Simulation summary

With revTPSS, we obtain for cubic BiRhSe (P2<sub>1</sub>3) a computed minimum direct energy gap of 0.656 eV.
With PBEsol+DMFT, we obtain for trigonal Pt<sub>2</sub>VSe<sub>6</sub> (P-3m1) a maximum long-time d-shell magnetic moment in the paramagnetic phase of 1.460 μB, a max. instantaneous d moment of 2.192 μB and a quasiparticle mass enhancement of 2.193.
With DFT-LDA, we obtain for Li2Ga2S3Te (C2) a formation energy from the elements of -1.00 eV/atom.
Calculations on hexagonal V<sub>3</sub>Ta<sub>4</sub> (P6/mmm) with HSE06 hybrid DFT yield an incompressibility of 212 GPa.
With PET-OMat-S (machine-learned potential), we obtain for tetragonal Cr<sub>2</sub>Ta<sub>3</sub> (I4/mmm) (+1.2% biaxial strain in the (001) plane) a total energy per atom referenced to zero strain of 4.740 meV/atom and an average in-plane stress (σ<sub>xx</sub> + σ<sub>yy</sub>)/2 (tensile > 0) of 3.999 GPa.
Calculations on tetragonal MgPd<sub>3</sub> (I4/mmm) with DFT (PBEsol) yield a ⟨v<sub>F</sub>⟩ of 2.752 10⁵ m/s.
With r2SCAN meta-GGA, we obtain for rhombohedral barium hexafluorotitanate (BaTiF<sub>6</sub>) (R-3m) a ρ<sub>calc</sub> of 4.355 g cm⁻³, a ⟨d<sub>NN</sub>⟩ of 1.989 Å, a unit-cell edge length a of 7.396 Å, a cell parameter along the c axis of 7.224 Å and an average of the 6 shortest interatomic distances from the Ti site of 1.876 Å. Experimentally, it has a = 7.368, c = 7.252 Å (single crystal, single-crystal X-ray diffraction).
With DFT (PBEsol), we obtain for stannite copper zinc germanium sulfide (I-42m) (+4.5% shear strain between [001] and [100]) an onset of the high-absorption region (α ≥ 10/μm) of 1.498 eV, an optical reflectivity at a wavelength of 589 nm of 26.77 %, a real refractive index (589 nm) of 2.966, an absorption index k at 589 nm of 0.685, a real refractive index (193 nm) of 2.402 and an absorption index k at 193 nm of 1.926. Experimentally, unstrained Cu2ZnGeS4 (phase not stated) has a refractive index of 2.65 (at 886 nm, at photon energy 1.4 eV).
Calculations on tetragonal In<sub>4</sub>Nb<sub>2</sub>Ca (I4/mmm) with rev-vdW-DF2 (remark: without LO-TO splitting) yield a maximum zone-center phonon frequency (no LO-TO splitting) of 206 cm^-1.
Calculations on rhombohedral Zn<sub>2</sub>Cd<sub>5</sub>Se<sub>3</sub>Te<sub>4</sub> (R3m) with MACE-MPA-0 (machine-learned potential) (remark: without LO-TO splitting) yield a maximum zone-center phonon frequency (no LO-TO splitting) of 199 cm^-1.
Calculations on orthorhombic PtVTa<sub>5</sub>Sb (Pmm2) with r2SCAN meta-GGA yield a density of states N(E) averaged over approximately E<sub>F</sub> ± 0.2 eV of 0.901 states/eV per atom, a spin polarisation of the electronic states near the Fermi level of 10.57 %, an arithmetic mean of the Voigt and Reuss shear moduli of 87.70 GPa, a Hill Young's modulus E<sub>H</sub> of 230.6 GPa, a highest spin magnetic moment among all atomic sites of 1.339 μB and a Hill-averaged Poisson ratio of 0.315.
Calculations on trigonal Sn<sub>2</sub>VHfS<sub>8</sub> (P3m1) (spins alternating (10-10) planes) with rVV10 yield a ρ<sub>calc</sub> of 4.520 g cm⁻³ and a ⟨d<sub>NN</sub>⟩ of 2.529 Å.
With SevenNet-l3i5 (machine-learned potential), we obtain for rhombohedral GaMn<sub>4</sub>Si<sub>3</sub> (R3) an incompressibility of 145 GPa.
Calculations on cubic Co<sub>3</sub>Cr (Pm-3m) with MEAM (force field) yield an incompressibility of 204 GPa.
With HSE06+D3(BJ), we obtain for C6H4Br2O2Se (Pc) (at 1.5 GPa) a volume of 12.5 Å³/atom. Experimentally, C6H4Br2O2Se (Pc) at ambient pressure has a volume of 13.96 Å³/atom (120 K, diffraction).
Calculations on BaCu2Si (Pmmn) with DFT (PBEsol) yield a density of states N(E) averaged over approximately E<sub>F</sub> ± 0.2 eV of 0.398 states/eV per atom.
Calculations on TiRuSi (Pnma) (-3% biaxial strain in the (001) plane) with DFT (PBEsol) yield a volume of 13.8 Å³/atom. In the lab, unstrained TiRuSi (Ima2) shows a volume of 14.16 Å³/atom (diffraction).
With r2SCAN meta-GGA, we obtain for cubic PtFeMnTi (F-43m) (+2.25% biaxial strain in the (001) plane) (remark: doubtful) an average in-plane stress (σ<sub>xx</sub> + σ<sub>yy</sub>)/2 (tensile > 0) of 3.590 GPa.
With SCAN+rVV10, we obtain for isoferroplatinum (Pt<sub>3</sub>Fe) (remark: not the ground state) a volume of 14.1 Å³/atom. In experiments on it, the volume is 14.42 Å³/atom (diffraction).
Calculations on monoclinic V<sub>2</sub>WZrC<sub>4</sub> (C2/m) with HSE03 yield a density of states N(E) averaged over approximately E<sub>F</sub> ± 0.2 eV of 0.344 states/eV per atom.
Calculations on trigonal NiPt<sub>2</sub>Fe<sub>3</sub> (P3m1) with optB86b-vdW yield a magnetization M of 1.57 Bohr magnetons per atom.
With RPA@r2SCAN, we obtain for trigonal TeSbCl (P3m1) a formation energy from the elements of -0.47 eV/atom.
Calculations on tetragonal Mn<sub>3</sub>CrTa<sub>4</sub> (P4/mmm) with PET-OMat-S (machine-learned potential) yield an arithmetic mean of the Voigt and Reuss shear moduli of 99.22 GPa, a Hill Young's modulus E<sub>H</sub> of 259.6 GPa, a C<sub>11</sub> of 412.2 GPa, a C<sub>12</sub> of 134.1 GPa, a C<sub>13</sub> of 132.4 GPa and a C<sub>33</sub> of 409.7 GPa.
Calculations on rhombohedral Hf<sub>5</sub>N<sub>4</sub> (R-3m) with DFT (PBEsol) yield a volume of 12.6 Å³/atom.
Calculations on orthorhombic NiTiSc (Pnma) with r2SCAN meta-GGA yield a volume of 16.7 Å³/atom.
With DFT-LDA, we obtain for Ca3YTe4 (Cmmm) (remark: doubtful: it includes the strain energy of another functional's geometry) a formation energy from the elements of -1.62 eV/atom.
Calculations on tetragonal Mo<sub>2</sub>PrSi<sub>2</sub>C (P4/mmm) with r2SCAN meta-GGA yield a volume of 16.2 Å³/atom. Measurements on it find a volume of 16.01 Å³/atom (295 K, diffraction).
With vdW-DF-cx, we obtain for SnZnS2 (P63mc) a hole eff. mass (directional harmonic avg.) of 0.608 m_e.
With PET-MAD-S 1.6 (machine-learned potential), we obtain for Li2MgSnS4 (I-4) an incompressibility of 39 GPa.
Calculations on TlHCl2 (P21/m) with r2SCAN+rVV10 (remark: doubtful: it relaxed to a cell whose proportions differ from the given one's by over 8%) yield an incompressibility of 13 GPa.
With r2SCAN meta-GGA, we obtain for β-aluminum titanate (Cmcm) a unit-cell edge length a of 3.596 Å, a cell parameter along the b axis of 9.348 Å, a cell parameter along the c axis of 9.665 Å, a ρ<sub>calc</sub> of 3.717 g cm⁻³, a ⟨d<sub>NN</sub>⟩ of 1.850 Å and a minimum distance from O to its nearest neighbors of 1.827 Å. Experimentally, it has a = 3.593, b = 9.431, c = 9.637 Å (orthorhombic pseudobrookite type, powder, 300 K, Cmcm setting, time-of-flight neutron diffraction, on the paper's own axes) and a density of 3.702 g/cm³.
Calculations on rhombohedral Al<sub>7</sub>Au<sub>2</sub>Y<sub>3</sub> (R-3m) with PET-MAD-S 1.6 (machine-learned potential) yield a volume of 19.3 Å³/atom.